DFT results

B1 CrN | DFT (PBEsol) (remark: not the ground state) | volume: 8.4 Å³/atom; vs lab value: volume 8.92 Å³/atom (diffraction)